PBEsol gives NbPtGa (F-43m) an electron band mass of 0.11 m_e. PBEsol gives Sc3CoPd2 (P4/mmm) a lattice parameter along the a axis of 3.154 Å, a unit-cell parameter c of 9.930 Å, a crystal density of 6.836 g/cm^3 and an average nearest-neighbour interatomic distance of 2.749 Å. HSE06+BSE gives MgLu2HfO6 (R3) a BSE refractive index at 589 nm of 2.053. PBEsol gives Pd2CuSn4 (R-3m) (at 2 GPa) a density of states within about 0.2 eV of the Fermi energy of 0.356 states/eV per atom. LDA predicts that ordered Sn0.5Ge0.5S2 (P-42c) has a ΔH_f of -0.40 eV atom⁻¹. MACE-MPA-0 (machine-learned potential) gives MgLaNO (P4/mmm) a compression modulus of 100 GPa. HSE06 gives KRb2BP2 (I4/mmm) a theoretical minimum vertical band gap of 1.836 eV. r2SCAN predicts that TaB (Cmcm) has a lattice parameter along the a axis of 3.277 Å, a cell parameter along the b axis of 8.687 Å, a unit-cell parameter c of 3.155 Å, a crystal density of 14.18 g/cm^3 and an average nearest-neighbour interatomic distance of 2.141 Å. In the lab, it shows a = 3.28, b = 8.67, c = 3.15 Å (polycrystal, X-ray diffraction, on the paper's own axes) and a density of 14.2 g/cm³ (orthorhombic, 298 K). HLE17 predicts that GaPSe4 (P-42c) has an electron band mass of 1.22 m_e. PET-MAD-S 1.6 (machine-learned potential) predicts that WC (Cmcm) (on the lattice of WB) (remark: without LO-TO splitting) has a highest optical phonon frequency at Γ of 619 cm-1. PBEsol gives YSc2GaN4 (Pm) a transverse elastic wave velocity in the polycrystal of 3.067 km s⁻¹ and a θ_D from elastic constants of 429.8 K. HSE06 gives Zr2CuZn6 (P6/mmm) a density of states within about 0.2 eV of the Fermi energy of 0.384 states/eV per atom.